First-principles data

Formula & Space group & Case & Theory & Remark & Result & measured \\
\hline
TlAuSe & Cmcm & - & HSE & - & volume 30.5 Å³ per atom & - \\
MnCo$_{5}$Ga$_{2}$ & I4/mmm & (110) biaxial strain, ε = +2% & PET-OMat-S (machine-learned potential) & - & volume 11.9 Å³ per atom & - \\
GaAl$_{3}$NAs$_{3}$ & P3m1 & - & GFN1-xTB (tight binding) & - & volume 19.6 Å³ per atom & - \\
In3AlN3Sb & P3m1 & - & WC & - & density of states within about 0.2 eV of the Fermi level 0.191 states/eV per atom & - \\
beta-tin monosulfide & Cmcm & (010) biaxial strain, ε = +1% & optB88-vdW & - & volume 26.0 Å³ per atom & unstrained SnS (Pnma): volume 24.54 Å³/atom (diffraction) \\
PuNi5 & P6/mmm & +1% biaxial strain in the (0001) plane & GGA-PBEsol & doubtful & density of states within about 0.2 eV of the Fermi level 2.221 states/eV per atom; spin polarisation near the Fermi level 81.50 %; largest spin moment on one atom 4.508 μB; energy relative to the unstrained cell 2.639 meV/atom & - \\
TaNi7 & P-6m2 & - & rVV10 & - & computed band gap 0.00 eV & - \\
Co$_{2}$AlGe & Fm-3m & - & PET-OMat-S (machine-learned potential) & - & longitudinal speed of sound in a polycrystal 5.664 km/s; transverse speed of sound in a polycrystal 2.866 km/s; elastic Debye temperature 419.1 K & - \\
MgBeCd$_{4}$Se$_{6}$ & P3m1 & - & SevenNet-0 (machine-learned potential) & - & bulk modulus 45 GPa & - \\
NbW2Mo8 & C2/m & - & r²SCAN & - & volume 15.9 Å³ per atom & - \\
CaInNO & Pca2$_{1}$ & - & GGA-PBEsol & - & formation energy -1.38 eV per atom & - \\
CsRb$_{3}$P$_{2}$Br$_{10}$ & Pmm2 & - & GGA-PBEsol & - & formation energy -1.20 eV per atom & - \\
MnRu & Imma & constrained to the VRu lattice & BEEF-vdW & - & density of states within about 0.2 eV of the Fermi level 1.054 states/eV per atom; mean Fermi velocity 2.985 10⁵ m/s; spin polarisation near the Fermi level 32.03 %; largest spin moment on one atom 3.083 μB & - \\
La$_{2}$ScAlO$_{6}$ & P-6m2 & - & r²SCAN & - & hole mass (harmonic mean over directions) 1.523 m_e & - \\
ZnAl$_{2}$B$_{6}$ & P6/mmm & ordered P6/mmm structure with 50% unlike-atom pairs & HSE & - & density of states within about 0.4 eV of the Fermi level 0.085 states/eV per atom & - \\
In7GaTe3Se5 & P3m1 & - & HSE06+D3 & - & computed band gap 0.73 eV & - \\